DFT results

Formula, Space group, Case, lab value, Method, Remark, Result
NbWTe4, Cm, "I substitutional on Te (site 2 of 4), 1/24 substitution", -, PBE+D3(BJ), -, substitution energy E_sub -0.38 eV
GaSe, -, "neutral Se vacancy in a sheet, 36-atom cell", -, GGA-PBEsol, -, ionization potential 5.52 eV
skutterudite CoAs3, Im-3, "neutral As-on-Co antisite defect, simulation box of 32 atoms", -, GGA-PBE, -, mean outward relaxation of the nearest neighbours around the defect 0.206 angstrom; largest displacement of a host atom 0.225 angstrom
Ge3C, P-6m2, "(11-20) surface, 5.5 Å film", -, PBE+D3(BJ), -, E_vac − E_F 4.61 eV
CoTa2O6 (001), P4_2/mnm, film thickness 9.0 Å, -, r²SCAN, -, average distance from each atom to its closest neighbor 1.881 angstrom; film thickness t from the outermost nuclear positions 8.357 angstrom; shortest interatomic distance 1.869 angstrom
GeSi2N4, Pm, "neutral N monovacancy (site 5 of 8), simulation box of 28 atoms", -, GGA-PBEsol, doubtful, cell spin magnetic moment 0.204 μB; maximum spin magnetic moment on a single atom 0.043 μB
WO3, P4/nmm, -, WO3 (P21/c): band gap = 2.7 eV (n-type), HSE06@PBE, -, theoretical VBM–CBM gap 2.21 eV
Al2PAs, R3m, "(11-20) surface, 5.9 Å film", -, PBE0@PBE, -, theoretical smallest direct gap 1.605 eV
CrFe2, P-3m1, "(10-10) surface, 13.7 Å film", -, vdW-DF, -, total magnetic moment per atom 1.25 μB per atom
Ta2CSe, Imm2, -, -, PET-OMat-S (machine-learned potential), -, cell volume per atom 14.7 A^3/atom
BiSb3 (11-20), R3m, film thickness 8.7 Å, -, GGA-PBE, doubtful: the gap is so narrow that the bands may be crossed or inverted, theoretical VBM–CBM gap 0.14 eV
MnP-type NiSi, Pnma, -, "a = 5.175, b = 3.332, c = 5.609 Å (diffraction, on the paper's own axes), density = 5.92 g/cm³", GGA-PBEsol, -, unit cell dimension a 5.113 angstrom; unit cell dimension b 3.355 angstrom; lattice parameter c 5.503 angstrom; density 6.106 g/cc; average distance from each atom to its closest neighbor 2.264 angstrom; shortest interatomic distance 2.264 angstrom
In2TeSe, R3m, "two-dimensional (2D) nanosheet, 3-layer", -, PBE+D3(BJ), -, average distance from each atom to its closest neighbor 2.755 angstrom; thickness between the outermost atoms 22.44 angstrom; mean spacing of neighbouring layers 8.479 angstrom
AuGaAl (11-20), R-3m, film thickness 8.5 Å, -, GGA-PBEsol, -, E_vac − E_F 4.63 eV
TaWS2Se2, P-6m2, "neutral Se monovacancy, simulation box of 24 atoms", -, PBE+D3(BJ), doubtful, electronic DOS in a window of about ±0.4 eV centered on the Fermi energy 0.332 states/eV per atom
Li4AgCuBi2, R3m, "Sn substitutional on Bi (next to 3 Ag, 1 Cu and 10 Li), 12.5% Sn doping", -, GGA-PBEsol, -, unit cell dimension a 4.630 angstrom; lattice parameter c 22.67 angstrom; mean dopant-site bond length (CN = 14) 2.962 angstrom; ΔV_atom/V_atom -1.589 %